According to GGA-PBEsol, D023 Pd3Mn (#139) (non-spin-polarized) has a volume per atom of 13.6 Å³/atom. Measurements on Pd3Mn (I4/mmm) find a volume of 14.83 Å³/atom (diffraction).

At the GGA-PBE level, Sn4MgO5 (#160) shows a volumetric mass density of 4.933 g/cm3, a mean distance to the closest neighbouring atom of 2.159 Å, a lattice parameter along the a axis of 3.356 Å and a mean distance between the tin site and the 4 closest atoms of 2.483 Å.

At the DFT-LDA level, Al2Co (#164) (ferromagnetically ordered) shows a volume per atom of 13.0 Å³/atom.

According to GGA-PBE, AgCuS2 (P21/c) (-2.4% biaxial strain in the (001) plane) has a N(E) within ~0.2 eV of E_F of 0.398 states/eV per atom, a strain energy of 5.631 meV/atom and a mean in-plane stress σ_∥ (positive = tensile) of -1.851 GPa.

At the PET-MAD-S 1.6 (machine-learned potential) level, In4AsN3 (#215) shows a volume per atom of 18.3 Å³/atom.

According to HSE06@PBE, Sn2S3Se (#26) (under uniaxial strain of +2% in the [010] direction, other dimensions fixed) has a calculated energy gap of 1.32 eV.

According to r2SCAN meta-GGA, ZnHg3 (#221) (remark: doubtful: it includes the strain energy of another functional's geometry) has a ΔE_f of 0.18 eV/atom.

According to r2SCAN meta-GGA, MgSiO3 (#161) (-2.4% strain applied along the [1-100] axis) has a lowest optical phonon frequency at Γ (imaginary shown as negative) of 289.0 cm⁻¹.